compound & symmetry & case & method & remark & result & measured \\
\hline
O2 Te1 Tm2 & P-3m1 & - & PBEsol+U & doubtful: the run may have ended in a false, metastable or unconverged electronic or spin state & D(E) averaged from about 0.2 eV below to about 0.2 eV above EF 0.965 states/eV per atom; degree of spin polarisation around EF -87.95 %; largest on-site spin moment 1.785 μB & - \\
Be1 Pb1 Se3 Zn1 & P3m1 & - & B3LYP & - & theoretical lowest direct band-gap energy E_dir 1.964 eV & - \\
Au1 B4 Hf1 & P6/mmm & - & PBEsol & - & D(E) averaged from about 0.2 eV below to about 0.2 eV above EF 0.324 states/eV per atom & - \\
C1 Ge3 Si2 & P3m1 & - & SevenNet-0 (machine-learned potential) & doubtful: it relaxed to a cell whose proportions differ from the given one's by over 8% & atomic volume 17 Å^3/atom & - \\
strontium pyrotantalate & Cmc21 & +3% (001) biaxial strain & r²SCAN & - & atomic volume 15 Å^3/atom & unstrained Sr2Ta2O7 (Cmc21): volume = 13.84 Å³/atom (diffraction) \\
Ga3B3As4Sb2 & P3m1 & -3.6% biaxial strain in the (0001) plane & PET-MAD-S 1.6 (machine-learned potential) & - & E_strained − E_unstrained 27.82 meV atom⁻¹; mean in-plane normal stress in the tension-positive convention -6.641 GPa & - \\
Fe5 Ga1 V4 & P4/mmm & - & r²SCAN & doubtful & atomic volume 13 Å^3/atom & - \\
ordered Mg0.8Hg0.2O & C2/m & - & SevenNet-0 (machine-learned potential) & - & formation energy from the elements -2.2 eV/atom & - \\
Cu3 Ir1 Ta4 & Pmmm & - & PBEsol & - & ΘD (elastic) 281.8 K & - \\
Br6 Ti1 Tl1 & R-3 & in the TiInBr6 lattice & HSE06 & - & theoretical energy band gap 0.0 eV & - \\
L12 lanthanum tristannide & - & - & AM05 & - & theoretical energy band gap 0.0 eV & band gap = 0 eV (a metal, no gap) \\
Zr5Te4 & I4/m & -4.5% biaxial strain in the (001) plane, other dimensions held & PBEsol & - & D(E) averaged from about 0.2 eV below to about 0.2 eV above EF 0.541 states/eV per atom; E_strained − E_unstrained 61.69 meV atom⁻¹; mean in-plane normal stress in the tension-positive convention -9.691 GPa & - \\